DFT results

crystal, symmetry, system, experiment, theory, remark, result
Au1 Ba2 Bi1, No. 225, -, -, HSE, -, computed smallest valence-to-conduction band separation at the same k-point 1.18 eV; bandgap calculated with spin–orbit coupling (SOC) 0.58 eV
cubic InP, No. 216, -, band gap 1.35 eV (cubic (-43m)), HSE, -, computed smallest valence-to-conduction band separation at the same k-point 1.42 eV; bandgap calculated with spin–orbit coupling (SOC) 1.39 eV
CuFeO3, R-3, -, -, HSEsol, -, computed smallest valence-to-conduction band separation at the same k-point 1.84 eV; mass density 5.90 g/cm3; decomposition energy (negative if stable) 133 meV atom⁻¹
C18H14O2N4, No. 15, -, -, HSE, -, computed smallest valence-to-conduction band separation at the same k-point 3.84 eV
B1 BaS, -, -, "smallest direct gap 3.94 eV (NaCl structure, 2 K, at X)", HSE, -, computed smallest valence-to-conduction band separation at the same k-point 3.28 eV
Cu1 P2, No. 14, -, -, HSE, -, computed smallest valence-to-conduction band separation at the same k-point 1.55 eV
wurtzite ZnS, No. 186, -, "band gap 3.91 eV (2H, 2 K, gap at Gamma)", HSE, -, computed smallest valence-to-conduction band separation at the same k-point 3.44 eV
Ba1 Te3 Zr1, No. 62, -, -, HSE, -, computed smallest valence-to-conduction band separation at the same k-point 0.34 eV
Cl7 Eu2 K1, No. 14, -, -, HSE, -, computed smallest valence-to-conduction band separation at the same k-point 2.24 eV; mass density 3.22 g/cm3; decomposition energy (negative if stable) -18 meV atom⁻¹
Ag1 Li1 O2, No. 14, -, -, HSE, -, computed smallest valence-to-conduction band separation at the same k-point 2.43 eV
CaCu2O2, I41/amd, -, -, HSE, -, computed smallest valence-to-conduction band separation at the same k-point 2.68 eV
Ba1 F5 Ga1, No. 19, -, -, HSE, -, computed smallest valence-to-conduction band separation at the same k-point 8.54 eV; bandgap calculated with spin–orbit coupling (SOC) 8.52 eV
Ba3AlP3, Cmce, -, -, HSE, -, computed smallest valence-to-conduction band separation at the same k-point 1.39 eV
B3 Na1 S5, No. 33, -, -, HSE, -, computed smallest valence-to-conduction band separation at the same k-point 3.78 eV
Ge1 O4 Zr1, No. 88, -, -, r²SCANh, -, computed smallest valence-to-conduction band separation at the same k-point 5.73 eV; mass density 6.07 g/cm3; decomposition energy (negative if stable) -17 meV atom⁻¹
Au2 Br1 Rb3, No. 123, -, -, HSE, -, computed smallest valence-to-conduction band separation at the same k-point 2.48 eV
P6 Si4 Sr3, No. 2, spin-restricted, -, r²SCAN, -, computed smallest valence-to-conduction band separation at the same k-point 0.85 eV
Ni9 O10, No. 2, -, -, r²SCAN, -, computed smallest valence-to-conduction band separation at the same k-point 0.35 eV
Li3 Tb1 Te3, No. 148, -, -, HSE, 4f levels left out, computed smallest valence-to-conduction band separation at the same k-point 2.95 eV; bandgap calculated with spin–orbit coupling (SOC) 2.23 eV
C1 F1 Pa1, No. 166, -, -, HSE, -, computed smallest valence-to-conduction band separation at the same k-point 1.41 eV
Ca1 Cd2 P2, No. 164, -, "band gap 1.58 eV (powder, photoluminescence)", HSE, -, computed smallest valence-to-conduction band separation at the same k-point 1.60 eV
Cr2 Mg1 S4, No. 227, -, -, HSE, -, computed smallest valence-to-conduction band separation at the same k-point 2.88 eV; mass density 3.24 g/cm3
zinc-blende ZnSe, -, -, band gap 2.7 eV (p-type), HSE, -, computed smallest valence-to-conduction band separation at the same k-point 2.42 eV
Al1 O4 Sb1, No. 65, -, -, HSE, -, computed smallest valence-to-conduction band separation at the same k-point 3.82 eV